[optB86b-vdW] Y6C2N [C2/m]: average volume per atom = 21.8 Å³ per atom
[r²SCAN0] cubic CaSiO3 perovskite [Pm-3m]: net magnetic moment μ = 0.00 μB per atom
[r2SCAN] Pt2B [P63/mmc]: charge-current spin polarization P_j (majority spin positive) = 0.00 %
[HSE06] LiCuAl2Se4 [I-4]: computed band-gap energy = 3.01 eV
[r²SCAN+rVV10] Ag2HgSiSe3S [Cm]: elastic shear modulus = 11 GPa, tensile modulus = 31 GPa
[HSE06] Be2SeS [P-4m2]: computed direct band gap = 3.63 eV
[r2SCAN] Mg4ZnSe5 [P21], (10-1) surface: surface energy γ = 0.47 J/m²
[r²SCAN+rVV10] hexagonal BaAl2O4 [P63]: average volume per atom = 14.7 Å³ per atom [experiment: volume = 14.95 Å³/atom (diffraction)]
[r2SCAN] Na2Zn2O3 [P43212]: phonon thermal conductivity κ_ph in the direction where it is highest, from the Boltzmann equation with r2SCAN at 300 K = 3.69 W/(m K)
[HSE06] CdZn2Se3 [Cc]: computed direct band gap = 2.07 eV, bandgap calculated with spin–orbit coupling (SOC) = 1.93 eV
[r²SCAN+rVV10] BiTe2 [C2/m]: bulk elastic modulus = 27 GPa
[r2SCAN] Y3Pt4Ge6 [P21/m], (101) facet: vacuum work function = 4.15 eV